Computed values

When cobalt fluoride (CoF$_{2}$) (space group No. 162) is calculated with r2SCAN+U, the modulus of rigidity is 40 GPa and the elastic modulus is 106 GPa. Experiment gives CoF2 (P42/mnm) a shear modulus of 39.2 GPa (single crystal, Voigt-Reuss-Hill average of measured single-crystal constants).
When barium zincate (BaZnO$_{2}$) (space group No. 152) is calculated with r2SCAN, the modulus of rigidity is 36 GPa and the elastic modulus is 97 GPa.
We ran r2SCAN on Ti$_{5}$Sn$_{2}$Si (space group No. 140) and found that its modulus of rigidity is 70 GPa and its elastic modulus is 175 GPa.
We ran r2SCAN on BaIn$_{2}$Ge$_{6}$As$_{2}$ (space group No. 194) and found that its modulus of rigidity is 40 GPa and its elastic modulus is 97 GPa.